Computed values

Compound & Space group & Case & Theory & Remark & V/N [A^3/atom] & measured \\
\hline
MoSSe & P-3m1 & - & PBE+D3(BJ) & - & 18.4 & - \\
sulfur & P3_121 & - & PBE & doubtful: it relaxed to a cell whose proportions differ from the given one's by over 8% & 33.1 & S (Fddd): volume = 25.78 Å³/atom (diffraction) \\
CrTiCN & Cm & - & PW91 & - & 9.4 & - \\
CrMoCN & Cm & - & MACE-MPA-0 (machine-learned potential) & - & 9.4 & - \\
LiH & Fm-3m & -2% biaxial strain in the (111) plane & PBEsol & - & 7.5 & unstrained LiH (Fm-3m): volume = 8.45 Å³/atom (diffraction) \\
Ba3RhNbO7 & I4mm & - & optB88-vdW & - & 15.2 & - \\
vanadium dioxide & I4/mmm & under uniaxial strain of +1% in the [001] direction & SevenNet-0 (machine-learned potential) & - & 24.8 & unstrained VO2 (P21/c): volume = 9.79 Å³/atom (diffraction) \\
CrSe & P63/mmc & - & PBEsol & - & 16.2 & volume = 17.69 Å³/atom (diffraction) \\
AuCu3-type YTl3 & Pm-3m & - & PBEsol & - & 25.3 & volume = 25.71 Å³/atom (diffraction) \\
CsTlTiF6 & P3m1 & - & PET-OMat-S (machine-learned potential) & - & 20.0 & - \\
WReS2Te2 & P-6m2 & - & LDA & - & 19.8 & - \\
Be5Au & F-43m & - & BLYP & - & 9.4 & volume = 9.44 Å³/atom (diffraction) \\
scheelite-type KO4I & - & - & PBE & - & 18.6 & volume = 17.49 Å³/atom (diffraction) \\
RbNaLi2O2 & Pmn2_1 & under uniaxial strain of +1.2% in the [001] direction & PET-MAD-S 1.6 (machine-learned potential) & - & 15.7 & - \\
CdHgTe2 & P3m1 & P3m1 ordering, 50% unlike pairs & PBE & - & 36.6 & - \\
Nb2CSi & R-3m & - & SevenNet-0 (machine-learned potential) & - & 14.3 & - \\
Ga6PAs5 & Cm & - & GFN1-xTB (tight binding) & - & 23.8 & - \\
SrCd & Pm-3m & - & PBEsol & - & 31.5 & volume = 32.07 Å³/atom (diffraction) \\
body-centered cubic niobium & - & - & SevenNet-0 (machine-learned potential) & - & 18.3 & volume = 17.98 Å³/atom (diffraction) \\
Ga2SeTe2 & R-3m & - & vdW-DF-cx & - & 25.6 & - \\
CsCl-type cobalt monosilicide & - & - & r2SCAN & - & 10.7 & - \\
HfZrTaN3 & P2_1/m & - & revPBE & - & 11.7 & - \\
In2NP & P3m1 & - & PET-MAD-S 1.6 (machine-learned potential) & - & 20.3 & - \\
InNbC2 & P6_3mc & ε_biax = -1.2% in the (11-20) plane & PET-OMat-S (machine-learned potential) & - & 15.5 & - \\
Ga5AlPAs5 & P3m1 & under uniaxial strain of +1% in the [1-100] direction & PBE & - & 23.3 & - \\
WMoO6 & Pmm2 & -4.5% biaxial strain in the (001) plane & LDA & - & 13.1 & - \\
MnP-type nickel monosilicide & - & at 10 GPa & PET-OMAD-S (machine-learned potential) & - & 11.2 & NiSi (Pnma) at ambient pressure: volume = 12.10 Å³/atom (diffraction) \\
PdNi2 & Immm & - & PBE & - & 12.5 & - \\
C54-titanium disilicide & - & at 9 GPa & r2SCAN & - & 13.2 & TiSi2 (Fddd) at ambient pressure: volume = 14.14 Å³/atom (diffraction) \\
AlSbP2F2 & P2/m & - & PET-MAD-S 1.6 (machine-learned potential) & - & 19.2 & - \\
NaLiMn4S8 & F-43m & at 10 GPa & PBEsol & - & 15.6 & - \\
monoclinic tungsten trioxide & P2_1/c & - & PBE & - & 14.4 & volume = 13.22 Å³/atom (diffraction) \\